GGA-PBEsol run on GaAl2B2As5 [Imm2] (remark: without LO-TO splitting) finished: highest zone-center phonon = 604 cm⁻¹
MACE-MPA-0 (machine-learned potential) run on InSnO₃Br [Pmmm] (remark: without LO-TO splitting) finished: highest zone-center phonon = 603 cm⁻¹
LDA run on Ga₃AlP₃Sb [Pmm2] (remark: without LO-TO splitting) finished: highest zone-center phonon = 420 cm⁻¹
GFN1-xTB (tight binding) run on NiC₆ (nickel carbide) [P6/mmm] (remark: without LO-TO splitting) finished: highest zone-center phonon = 1434 cm⁻¹
GGA-PBE run on Cu₃TeS₃Cl [R3m], ε_biax = +1% in the (112̄0) plane, all other strains zero (remark: without LO-TO splitting) finished: highest zone-center phonon = 327 cm⁻¹; vs expt.: unstrained Cu3TeS3Cl (R3m): highest zone-centre phonon 359 cm⁻¹ (powder, Raman)
GGA-PBE run on α-aluminum sulfide [P6₁], (0001) in-plane biaxial strain of +1% (remark: without LO-TO splitting) finished: highest zone-center phonon = 480 cm⁻¹
SevenNet-l3i5 (machine-learned potential) run on CaLaSn2O6 [R32] (remark: without LO-TO splitting) finished: highest zone-center phonon = 427 cm⁻¹
MACE-MPA-0 (machine-learned potential) run on Pb₂BiNbO₆ (lead bismuth niobium oxide) [P4/mmm] (remark: without LO-TO splitting) finished: highest zone-center phonon = 690 cm⁻¹
GGA-PBE run on chalcopyrite copper gallium telluride (remark: without LO-TO splitting) finished: highest zone-center phonon = 194 cm⁻¹
GGA-PBE run on hexagonal delafossite YCuO₂ (remark: without LO-TO splitting) finished: highest zone-center phonon = 701 cm⁻¹
SevenNet-0 (machine-learned potential) run on NbReS₄ (niobium rhenium sulfide), atomically thin sheet, under an in-plane biaxial strain of +1.2% (remark: without LO-TO splitting) finished: highest zone-center phonon = 382 cm⁻¹
rev-vdW-DF2 run on rock-salt CdS [Fm-3m] (remark: doubtful; without LO-TO splitting) finished: highest zone-center phonon = 136 cm⁻¹; vs expt.: CdS (F-43m): highest zone-centre phonon 246 cm⁻¹ (film, 4.1 nm, 100 K, in situ resonant Raman)
PET-OMAD-S (machine-learned potential) run on Ga2AlPAs2 [Cm] (remark: without LO-TO splitting) finished: highest zone-center phonon = 410 cm⁻¹
GGA-PBE run on Sn2SSe [R-3m] (remark: without LO-TO splitting) finished: highest zone-center phonon = 175 cm⁻¹
GGA-PBEsol run on CuAl intermetallic [P4/mmm], at the lattice parameters of TiAl (remark: without LO-TO splitting) finished: highest zone-center phonon = 139 cm⁻¹
GGA-PBE run on TiW intermetallic [Cmmm], (001) in-plane biaxial strain of -1% (remark: without LO-TO splitting) finished: highest zone-center phonon = 234 cm⁻¹
GGA-PBE run on osbornite (titanium nitride) (remark: without LO-TO splitting) finished: highest zone-center phonon = 508 cm⁻¹
PET-OMAD-S (machine-learned potential) run on LiAgIn₂Te₄ (lithium silver indium telluride) [I4̄] (remark: without LO-TO splitting) finished: highest zone-center phonon = 331 cm⁻¹
PET-OMat-S (machine-learned potential) run on Ga₂SbCl [R3̄m] (remark: without LO-TO splitting) finished: highest zone-center phonon = 141 cm⁻¹
MACE-MPA-0 (machine-learned potential) run on SnZnO₂ (tin zinc oxide) [R3m] (remark: without LO-TO splitting) finished: highest zone-center phonon = 451 cm⁻¹
GGA-PBEsol run on SrPbPI, atomically thin sheet (remark: without LO-TO splitting) finished: highest zone-center phonon = 267 cm⁻¹
GGA-PBE run on HfTaC₂ (hafnium tantalum carbide) [P4/mmm], at p = 15 GPa (remark: without LO-TO splitting) finished: highest zone-center phonon = 669 cm⁻¹
PET-OMat-S (machine-learned potential) run on PdIrAl₄ intermetallic [P4/mmm] (remark: without LO-TO splitting) finished: highest zone-center phonon = 364 cm⁻¹
GGA-PBEsol run on BiIn₃O₆ (bismuth indium oxide) [R3] (remark: without LO-TO splitting) finished: highest zone-center phonon = 573 cm⁻¹
PBEsol+D3(BJ) run on indium monoselenide, atomically thin sheet, under an in-plane biaxial strain of +2% (remark: without LO-TO splitting) finished: highest zone-center phonon = 227 cm⁻¹
Stillinger-Weber (force field) run on Hg₂SeTe [P3m1], +2% uniaxial deformation along [112̄0] (remark: without LO-TO splitting) finished: highest zone-center phonon = 205 cm⁻¹
GGA-PBE run on HfSiO4 [F-43m], +1% biaxial strain in the (111) plane (remark: without LO-TO splitting) finished: highest zone-center phonon = 1043 cm⁻¹; vs expt.: unstrained HfSiO4 (I41/amd): highest zone-centre phonon 1022 cm⁻¹ (powder, Raman spectroscopy)
SevenNet-0 (machine-learned potential) run on FeRhPdNi [Pmmm] (remark: doubtful: it relaxed to a cell whose proportions differ from the given one's by over 8%; without LO-TO splitting) finished: highest zone-center phonon = 215 cm⁻¹
GGA-PBEsol run on NaTlO [P63mc], +1% biaxial strain in the (0001) plane, other dimensions held (remark: without LO-TO splitting) finished: highest zone-center phonon = 411 cm⁻¹
PET-MAD-S 1.6 (machine-learned potential) run on AlSbP₂Br₂ [P2/m] (remark: without LO-TO splitting) finished: highest zone-center phonon = 460 cm⁻¹
r²SCAN run on tetragonal cesium superoxide, (001) in-plane biaxial strain of -2% (remark: without LO-TO splitting) finished: highest zone-center phonon = 1206 cm⁻¹; vs expt.: unstrained CsO2 (I4/mmm): highest zone-centre phonon 1136 cm⁻¹ (single crystal, Raman)
Stillinger-Weber (force field) run on Hg₄ZnSe₅ (mercury zinc selenide) [R3m] (remark: without LO-TO splitting) finished: highest zone-center phonon = 309 cm⁻¹